DFT results

DFT-PBEsol gives CaCdO2 (P4/mmm, no. 123) an atomic volume of 14.2 Å³ per atom.
MACE-MPA-0 (machine-learned potential) gives La4Mn3NiSi4 (Pmm2, no. 25) a frequency of the lowest Γ-point optical mode (negative values denote imaginary frequencies) of 63.16 cm-1.
PET-OMAD-S (machine-learned potential) gives B2FeNi (Pmn21, no. 31) an atomic volume of 7.7 Å³ per atom.
DFT (LDA) predicts that scandium tantalate (Cmc21, no. 36) (remark: doubtful: it includes the strain energy of another functional's geometry) has a ΔEf of -3.40 eV per atom.
DFT-PBE gives CdMgSn2O6 (R3) (-2.4% biaxial strain in the (11-20) plane) a unit-cell edge length c of 14.29 angstrom, a ρ_calc of 6.412 g/cc, an average distance from each atom to its closest neighbor of 2.070 angstrom, a minimum first-shell distance around O of 2.046 angstrom, a longest O bond length in the first coordination shell of 2.215 angstrom and a strain perpendicular to the (11-20) plane of 1.822 %.
DFT-PBE gives magnesium selenate (Cmcm, no. 63) (biaxially strained by +3% in the (001) plane, cell otherwise fixed) a calculated Eg^dir of 2.924 eV.
In the lab, RuO2 (P42/mnm) shows a volume of 10.46 Å³/atom (diffraction). SevenNet-0 (machine-learned potential) gives ruthenium(IV) oxide (P42/mnm, no. 136) an atomic volume of 10.8 Å³ per atom.
When AlN (F-43m) is measured, the smallest direct gap is 5.93 eV (film, spectroscopic ellipsometry). DFT-PBEsol predicts that zinc-blende aluminum nitride has a calculated Eg^dir of 4.066 eV.
MACE-MPA-0 (machine-learned potential) gives GeSc2Se2Te2 (Imm2, no. 44) (external pressure of 2 GPa) an atomic volume of 25.7 Å³ per atom.
DFT-PBEsol predicts that Ce3In (Pm-3m, no. 221) has a unit-cell parameter a of 4.695 angstrom, a ρ_calc of 8.586 g/cc and an average distance from each atom to its closest neighbor of 3.320 angstrom.
mBJ gives Ge5Si (Imm2, no. 44) (biaxially strained by +1.5% in the (001) plane, cell otherwise fixed) (remark: doubtful) an average electron effective mass of 0.15 m_e.
PBE+D3(BJ) predicts that Al4AsGa4P7 (P3m1, no. 156) (uniaxial strain ε = +0.5% along [0001]) has a directionally averaged hole effective mass (harmonic mean) of 0.289 m_e.